First-principles data

compound; space group; case; theory; remark; result; observed
TiZrN₂; #10; -; RPA@r²SCAN; -; energy relative to the C2 ordering 13.53 meV per atom; -
BeNa2GeO4; I-4; -; PBEsol; -; K_0 86 GPa; -
MoHf₄C₂N₃; #107; -; r2SCAN; -; volume per atom 11 Å³/atom; -
Mg3SiS2F6; P-3m1; -; LDA; doubtful: it includes the strain energy of another functional's geometry; heat of formation -2.7 eV/atom; -
IrMn₃Ti₂Hf₂; #47; +0.8% biaxial strain in the (100) plane; PBEsol; -; volume per atom 15 Å³/atom; -
wurtzite-stannite HgCu₂GeS₄; -; +2.25% biaxial strain in the (010) plane; TPSSh; -; calculated E_g^dir 0.807 eV; unstrained HgCu2GeS4 (high-temperature orthorhombic, Pmn21): band gap = 1.6 eV
AlPd₂Y; #194; +2% biaxial strain in the (0001) plane; BLYP; doubtful; elastic strain energy 6.993 meV per atom; -
Zn₂Cr₄CAs; #164; -; BLYP; -; "DOS within ~0.2 eV of E_F 1.020 states/eV per atom; near-E_F spin polarization 0.32 %; largest atomic spin magnetic moment 0.071 μ_B"; -
AlRbSbH; #186; -; HSE06; -; K_0 28 GPa; -
Sn₂RuMnGd; #119; -; PBEsol+DMFT; -; "maximum PM-phase persistent d-shell moment 3.261 μ_B; largest unscreened (instantaneous) d-shell local moment 3.468 μ_B"; -
AlNi₇Ge₂; #139; +1.5% biaxial strain in the (001) plane; LDA; -; DOS within ~0.2 eV of E_F 0.417 states/eV per atom; -
Hg₃Mg₂Te₅; #119; -; PET-OMat-S+D3(BJ) (machine-learned potential); -; "isotropic shear modulus μ (Hill approximation) 11.81 GPa; E_VRH 32.11 GPa; C11 59.40 GPa; C12 22.91 GPa; C13 33.49 GPa; C33 44.21 GPa"; -
Co6RuNi; Pmm2; -; r2SCAN; -; volume per atom 11 Å³/atom; -
C₁₀H₂CuF₁₂O₄; #2; -; HSE06+D3(BJ); -; calculated band gap E_g 3.8 eV; -
Ca3SiO; Imma; -1.5% biaxial strain in the (010) plane; HSE06; -; calculated band gap E_g 0.5 eV; unstrained Ca3SiO (Imma): band gap = 0.87 eV (powder, diffuse reflectance)
Cu₂PtY₃Mg₃; #189; -; SevenNet-l3i5 (machine-learned potential); -; lowest optical phonon frequency at Γ (imaginary shown as negative) 69.23 cm-1; -